Calculated properties

[r2SCAN+rVV10] F4NaNi [P21/c]: density = 3.76 g/cm³, energy above competing phases = 3 meV/atom, cohesive energy = 3.98 eV/atom
[r2SCAN meta-GGA] MoO4Ta [P-1]: net magnetic moment = 0.00 μB per atom
[r2SCAN meta-GGA] Cl6O7Ti5 [C2]: volume = 28.4 Å³ per atom
[GGA-PBE] CSeTiV [P-3m1]: formation energy = -0.81 eV per atom
[r2SCAN with spin-orbit coupling] bismuth telluroiodide (BiTeI) [Pnma]: band gap with spin-orbit coupling in r2SCAN = 0.60 eV [expt.: BiTeI (trigonal polar layered, P3m1): band gap 0.36 eV (optical spectroscopy)]
[GGA-PBE] BiCrO6Te [P-31c]: net magnetic moment = 0.00 μB per atom
[r2SCAN meta-GGA] UTa2C2 [P-3m1]: largest atomic moment = 0.68 μB, magnetisation = 0.06 T, size of the spin polarisation at Fermi level = 48 %, lead of parallel spins over the best other order = 6 meV per magnetic atom
[a learned potential, which relaxed it where DFT didn't] Cs2Cu3F12Mn2 [Cmmm]: volume, as a learned potential alone relaxes it = 18.00 Å³ per atom, formation energy, as a learned potential alone relaxes it = -2.375 eV per atom, energy above rivals, as a learned potential alone relaxes it = 103 meV per atom
[r2SCAN meta-GGA] AlBa2MoO6 [Fm-3m]: net magnetic moment = 0.10 μB per atom
[r2SCAN meta-GGA] CKO4Ti4 [R-3m]: volume = 10.7 Å³ per atom
[r2SCAN+U] Rb2Mn3F6 [R-3m]: formation energy = -2.06 eV per atom
[r2SCAN meta-GGA] Au3Cd [I4/mmm], (112) surface: surface energy = 0.91 J/m²
[HSE06 hybrid DFT] barium hexafluorosilicate (BaSiF6) [R-3m]: computed least direct gap = 10.30 eV
[GGA-PBE] BiCs2Cu [Cmcm]: volume = 44.1 Å³ per atom
[GGA-PBE] CeV4Si2N2 [Cmmm]: density = 6.01 g/cm³, cohesive energy = 5.98 eV/atom, states at Fermi level = 1.01 per eV per atom
[r2SCAN meta-GGA] Al3Cs4F13 [P4/mmm]: computed least direct gap = 6.90 eV